First-principles data

Task: estimate the SevenNet-0 (machine-learned potential) result for YbPd5Al2 [I4/mmm].
Answer: mean atomic volume 16.0 Å³ per atom

Task: estimate the r²SCAN result for cubic Cs2NaFeF6 [Fm-3m, #225].
Answer: mean atomic volume 16.6 Å³ per atom
Experimentally, it has a volume of 16.68 Å³/atom (diffraction).

Task: estimate the r²SCAN result for tetragonal BeCaO2 [I-42d, #122] ((001) in-plane biaxial strain of +0.5%).
Answer: mean atomic volume 10.2 Å³ per atom

Task: estimate the PET-OMat-S (machine-learned potential) result for A15 V3Ni.
Answer: mean atomic volume 12.7 Å³ per atom